Calculated properties

## LiScNiSn in F-43m
PBEsol results
calculated E_gap: 0.48 eV

## ordered Mg0.75Zn0.25O in Cmmm, biaxial ε∥ = -1%, (001) plane
B3LYP results
calculated E_gap: 5.83 eV

## Li5AgIn2Al4Se12 in I-4
HSE06 results
calculated E_gap: 2.92 eV

## NaZn2AlSe3S in Cm
HSE06 results
calculated E_gap: 2.81 eV

## TiMoS3Se in P3m1, +2.25% uniaxial strain parallel to [11-20]
LDA results
calculated E_gap: 0.00 eV

## Mg2Y6Ga3Si in I4mm
HSE06 results
calculated E_gap: 0.00 eV

## CuHg2AlSe4 in I-4
GW (G₀W₀@r2SCAN) results
calculated E_gap: 0.25 eV

## MgTa2O6 in P42/mnm, biaxial ε∥ = +1.5%, (001) plane
RS-DDH results
calculated E_gap: 4.84 eV
lab value: unstrained MgTa2O6 (P42/mnm): band gap 4.28 eV (absorption edge in optical transmission)

## wolframite-type InVO4 in P2/c
PBEsol results
calculated E_gap: 1.66 eV

## MgBe3P2N6 in P1
HSE06 results
calculated E_gap: 6.25 eV

## Sr2P2O7 in C2/m, +1.12% [001]/[010] shear strain
LDA results
calculated E_gap: 4.72 eV

## GdNbO4 in P2/c
r2SCANh results
calculated E_gap: 4.75 eV
lab value: GdNbO4 (monoclinic fergusonite, C2/c): band gap 4.93 eV (powder, UV-vis diffuse reflectance)

## Hg2SnSiAs4 in I-4
WC results
calculated E_gap: 0.00 eV

## orthorhombic YAlO3, -1.2% uniaxial strain parallel to [100]
r2SCAN results
calculated E_gap: 6.21 eV

## half-Heusler CuMgBi, pressure: 3 GPa
rSCAN results
calculated E_gap: 0.00 eV

## Ag3IrAu2 in P4/mmm
r2SCAN+rVV10+SOC results
calculated E_gap: 0.00 eV

## ordered PbS0.8Te0.2 in R-3m, biaxial ε∥ = -2%, (11-20) plane
HSE06 results
calculated E_gap: 0.62 eV

## Li2Mg2TlGaO6 in C2
HSE06 results
calculated E_gap: 3.20 eV

## SiO2 in C2221, +1.5% uniaxial strain parallel to [001]
PBEsol0 results
calculated E_gap: 8.17 eV
lab value: unstrained SiO2 (quartz, P3121): band gap 9.0 eV (approximate)

## Ta2SiB in P63/mmc, at the lattice parameters of Ta2GaB
HSE06 results
calculated E_gap: 0.00 eV

## PdSeO4 in C2/c
HSE06 results
calculated E_gap: 3.31 eV

## Cd3HgSSeTe2 in Amm2
HSE06 results
calculated E_gap: 0.83 eV

## ZrVBr6 in P-31m, at 4.5 GPa
vdW-DF2 results
calculated E_gap: 0.44 eV

## Sr2SeH2 in I4/mmm
HSE06 results
calculated E_gap: 3.12 eV

## CsLuO2 in R-3m
TPSSh results
calculated E_gap: 3.27 eV

## RbHgScF6 in P312, -1.2% uniaxial strain parallel to [11-20]
HSE06 results
calculated E_gap: 5.41 eV

## AgAu2TeSe3I in Cm, -1.5% uniaxial strain parallel to [001]
RS-DDH results
calculated E_gap: 1.31 eV

## CsVTe2 in C2/c
PBEsol results
calculated E_gap: 0.00 eV

## ScZnAlO4 in R3m, -2.4% uniaxial strain parallel to [0001]
HSE06 results
calculated E_gap: 5.19 eV

## ordered In1.5Al0.5S3 in R3
HSE12s+SOC results
calculated E_gap: 2.11 eV

## 3R-NbSe2 in R3m
optB88-vdW results
calculated E_gap: 0.00 eV
lab value: NbSe2 (2H, P63/mmc): band gap 0 eV (a metal, no gap)

## NiAu2Ga in Pmmm
HSE06 results
calculated E_gap: 0.00 eV